Task: estimate the GGA-PBE result for the (010) surface of CaZn3Se4 in Amm2 (5.1 Å film).
Answer: vacuum work function 5.15 eV

Q: What does SevenNet-l3i5 (machine-learned potential) give for diamond-cubic Ge?
A: The volume per atom is 23.8 Å³/atom.
In the lab, it shows a volume of 22.64 Å³/atom (298 K, diffraction).

Q: What does GGA-PBE give for Mg2CdZnS4 in P3m1?
A: The hole conductivity effective mass (directional harmonic mean) is 0.592 m₀, the shear modulus (VRH average) is 20.42 GPa, the Young's modulus (Voigt–Reuss–Hill average) is 54.79 GPa, the second-order elastic constant C11 is 86.33 GPa and the second-order elastic constant C12 is 46.07 GPa.

Q: What does DFT-LDA give for the (111) surface of NiSi2 in Fm-3m (12.4 Å film)?
A: The specific surface energy is 1.26 J m-2.